Simulation summary

trigonal Hg3SO6 in #152, (0001) biaxial strain, ε = +1.2% by rev-vdW-DF2 => calculated band-gap energy 0.40 eV
trigonal HfNbSi2C4 in #156, under uniaxial strain of +0.75% in the [0001] direction by optB88-vdW => calculated band-gap energy 0.00 eV
trigonal ordered TiS1.5Se0.5 in #156, (0001) biaxial strain, ε = +1.5% by r²SCAN+rVV10 => calculated band-gap energy 0.00 eV
rhombohedral ordered MnZr0.5Ti0.5O3 in #146, (0001) biaxial strain, ε = -0.75% by revPBE => calculated band-gap energy 1.11 eV
monoclinic BaSeO3 in #11 by WC => calculated band-gap energy 3.66 eV
tetragonal TaP in #109, -2.4% uniaxial deformation along [100], cell otherwise fixed by WC => calculated band-gap energy 0.00 eV; vs expt.: unstrained TaP (I41md): band gap 0 eV (metallic, no gap)
orthorhombic Sn4O7Te in #25, lattice parameters set to Zr4O7Te values by HSEsol => calculated band-gap energy 0.00 eV
rhombohedral Sb2STe2 in #160, 6 GPa by HSEsol => calculated band-gap energy 0.17 eV
monoclinic GeSi2P4 in #11 by LAK => calculated band-gap energy 0.22 eV
monoclinic Sc2AlBN4 in #8 by r²SCAN => calculated band-gap energy 2.57 eV
t-ZrO2 by HSE06@PBE => calculated band-gap energy 6.09 eV; vs expt.: band gap 5.8 eV (tetragonal)
hexagonal MoSSe in #187, +1.6% biaxial strain in (0001), no Poisson relaxation by GGA-PBEsol => calculated band-gap energy 0.36 eV; vs expt.: MoSSe (Janus 1H monolayer, P3m1): optical gap 1.75 eV (monolayer, 77 K, photoluminescence)